Computed values

S3 Zr1 (space group No. 11), uniaxial [100] strain of -1%; HSE06+D3 (remark: without LO-TO splitting); maximum zone-center phonon frequency (no LO-TO splitting): 559 cm⁻¹; vs expt.: unstrained S3 Zr1 (monoclinic S3 Zr1 type, P21/m): highest zone-centre phonon = 527 cm⁻¹ (Raman spectroscopy)
Lu1 Os1 Si3 (space group No. 107); HSE06; C33: 249.9 GPa; C44: 61.16 GPa; polycrystalline Poisson's ratio ν (Hill average): 0.327; polycrystalline longitudinal elastic wave velocity vl: 4.908 km s⁻¹; speed of sound (shear waves, polycrystal): 2.491 km s⁻¹; Debye temperature (elastic): 324.7 K
K2 Li2 O4 Pt1 (space group No. 12); MACE-MPA-0 (machine-learned potential) (remark: without LO-TO splitting); maximum zone-center phonon frequency (no LO-TO splitting): 645 cm⁻¹
Cu1 Ni2 Zn5 (space group No. 139); PBEsol; bulk modulus B0: 145 GPa
Ag1 Ni3 Ru2 (space group No. 123), keeping the Fe2Ni3Ag lattice; MS1; electronic density of states near the Fermi level (within about 0.2 eV): 0.986 states/eV per atom
Ag2 Cs1 O8 P2 Sc1 (space group No. 164); SevenNet-l3i5 (machine-learned potential) (remark: without LO-TO splitting); maximum zone-center phonon frequency (no LO-TO splitting): 1083 cm⁻¹
CaMg2Sb2 (space group P-3m1), +1.5% uniaxial strain along [11-20]; r2SCAN; softest optical mode frequency at q = 0 (negative if unstable): 78.92 cm⁻¹; orientation-averaged phonon thermal conductivity at 300 K: 5.150 W m⁻¹ K⁻¹; κph(300 K) perpendicular to the c axis: 5.357 W m⁻¹ K⁻¹; c-axis lattice thermal conductivity at 300 K: 4.736 W m⁻¹ K⁻¹; directionally averaged lattice thermal conductivity at 300 K without isotope scattering: 5.224 W m⁻¹ K⁻¹; vs expt.: unstrained CaMg2Sb2 (P-3m1): thermal conductivity = 4.55 W/(m K) (polycrystal, 295 K, laser flash)
wurtzite InSb (space group P63mc), +0.75% uniaxial strain along [0001]; PBEsol; softest optical mode frequency at q = 0 (negative if unstable): 29.10 cm⁻¹
delafossite LaCuO2 (space group R-3m), +2% uniaxial strain along [11-20]; PBEsol; mean atomic volume: 18 Å³ per atom; vs expt.: unstrained LaCuO2 (R-3m): volume = 18.10 Å³/atom (diffraction)
HfReB2 (space group Amm2); HSE06 (remark: doubtful: it includes the strain energy of another functional's geometry); formation energy per atom: -0.6 eV/atom
Cu1 F6 Ga1 K2 (space group No. 12); r²SCAN+D4; formation energy per atom: -2.6 eV/atom
Pt6GaGe (space group I-42m); PBEsol; electronic density of states near the Fermi level (within about 0.2 eV): 0.541 states/eV per atom
YNbN2 (space group P63/mmc), +1.5% biaxial strain in the (0001) plane; PBEsol (remark: without LO-TO splitting); maximum zone-center phonon frequency (no LO-TO splitting): 656 cm⁻¹
C1 Hf2 N2 Zr1 (space group No. 156), uniaxial [11-20] strain of +3%; SevenNet-l3i5 (machine-learned potential); E(ε) − E(0): 10.81 meV per atom; stress along the uniaxial loading direction (positive for tension): 9.411 GPa
As1 Nb1 (space group No. 129); PBEsol; mean atomic volume: 17 Å³ per atom; vs expt.: As1 Nb1 (I41md): volume = 17.39 Å³/atom (diffraction)
As1 Mo1 P1 (space group No. 36), -2.25% isotropic strain within the (001) plane; BEEF-vdW; electronic density of states near the Fermi level (within about 0.2 eV): 0.166 states/eV per atom; E(ε) − E(0): 16.49 meV per atom; average in-plane stress (tensile positive): -7.386 GPa